Formula  Space group  experiment  Theory  Remark  ε$_s$
HgSb4S8  C2/c  static permittivity = 27 (livingstonite, in the basal plane, 295 K, at microwave frequency)  r²SCAN+D3  -  98.2
CsCl-type CsBr  -  static permittivity = 6.51 (298 K, at 2 MHz)  PBEsol  -  8.0
K$_2$Mo$_2$O$_7$  P-1, #2  static permittivity = 7.5 (ceramic, microwave, conventionally sintered)  LDA  -  11.5
CdCl2-type NiI$_2$  -  static permittivity = 8 (in the basal plane, infrared reflectivity)  B3LYP  it relaxed far from the starting structure  5.5
Cs$_2$W$_3$O$_9$(TeO$_3$)  P6$_3$, #173  -  PBE0  -  20.5
Ca$_4$GdO(BO$_3$)$_3$  Cm, #8  static permittivity = 10.4 (along c, free permittivity ε33)  r²SCAN+D4, with HSE06's ε∞  -  10.2
BaSO$_4$  Pnma, #62  static permittivity = 7.3 (barite, powder, mineral filler grade)  revPBE+D3  -  13.2
CaCuP$_2$O$_7$  P2$_1$/c, #14  static permittivity = 7.33 (ceramic, microwave frequency)  r²SCAN+rVV10, with HSE06's ε∞  -  7.5